First-principles data

tetragonal MoB, -2.4% biaxial strain parallel to (110); PET-OMAD-S (machine-learned potential); atomic volume 9.8 Å3/atom [lab value: unstrained MoB (I41/amd): volume 10.23 Å³/atom (diffraction)]
HfZrAs3Se (P4mm), +1% biaxial strain parallel to (110); LDA; density of electronic states g(E) within roughly 0.2 eV on either side of the Fermi level 0.195 states/eV per atom; strain energy per atom 3.319 meV per atom; avg. in-plane stress (+ = tension) 2.745 GPa
SnGeSb4Te8, sheet; HSE06; theoretical energy gap 0.77 eV
GaAlAs2 (P3m1), with the lattice vectors of GaAlP2; LDA; theoretical energy gap 1.18 eV